Calculated properties

Calculations on ferroelectric orthorhombic hafnium dioxide (uniaxial [001] strain of -3%) with PET-MAD-S 1.6 (machine-learned potential) yield a volume of 10.9 Å³/atom. When unstrained HfO2 (P21/c) is measured, the volume is 11.53 Å³/atom (diffraction).

With GGA-PBEsol, we obtain for orthorhombic NiO₄Pd₂ in Cmmm an energy of formation of -0.43 eV/atom.